Computed values

Al₅GaNP₃As₂ (space group Pm, no. 6); SOGGA11; V/N 19 Å³/atom
Zr₄MoN₄ (space group I4/m, no. 87); GGA-PBEsol; V/N 12 Å³/atom
Ca2Cu3AlPb4 (space group P-4m2); PET-OMat-S (machine-learned potential); V/N 24 Å³/atom
C₁₆H₂₄F₄CuN₂ (space group C2, no. 5); rVV10; V/N 9 Å³/atom
Mg₄ScAlO₇ (space group P6₃/mmc, no. 194); GGA-PBEsol; V/N 11 Å³/atom
PtAuF₆ (space group R-3, no. 148), external pressure of 4 GPa; vdW-DF3-opt1; V/N 13 Å³/atom
C4H5ClN2O4 (space group P21/c), at 3 GPa; rVV10; V/N 9 Å³/atom [experiment: C4H5ClN2O4 (P21/c) at ambient pressure: volume = 10.63 Å³/atom (294 K, diffraction)]
LaHBrI (space group P-3m1); HSE06+D3(BJ); V/N 26 Å³/atom